Compound; Space group; Case; Method; Remark; Result; observed
ZnPb2O3; -; sheet, on the lattice of ZnSn2O3; HSE06 hybrid DFT; -; valence band maximum below the vacuum level 4.89 eV; -
YAlN2; C2/m; -; PET-MAD-S 1.6 (machine-learned potential); -; formation energy from the elements -1.43 eV/atom; -
chalcopyrite InGaP2; I-42d; -1.5% biaxial strain in the (001) plane; HSE06@PBE; -; calculated band gap 2.02 eV; unstrained InGaP2 (alloy, F-43m): band gap = 1.9 eV (295 K)
cubic MnTe; Fm-3m; -; HSEsol; not the ground state; magnetization M 2.46 Bohr magnetons per atom; -
HfCoSi2; Pmmm; -; DFT (PBEsol); -; "electronic density of states near the Fermi level (within about 0.2 eV) 0.558 states/eV per atom; average Fermi velocity 4.245 10⁵ m/s"; -
4H-SiC; -; -1% strain applied along the [0001] axis; PET-MAD-S 1.6+D3(BJ) (machine-learned potential); -; average volume per atom 10.2 Å³ per atom; unstrained SiC (24-layer polytype, R3m): volume = 10.37 Å³/atom (diffraction)
monoclinic Mo2WNbS8; Cm; +2.4% strain applied along the [010] axis; PBE+D3(BJ); -; average volume per atom 17.6 Å³ per atom; -
orthorhombic MgH2; Pnma; -; HSE06 hybrid DFT; -; calculated min. direct gap 4.455 eV; -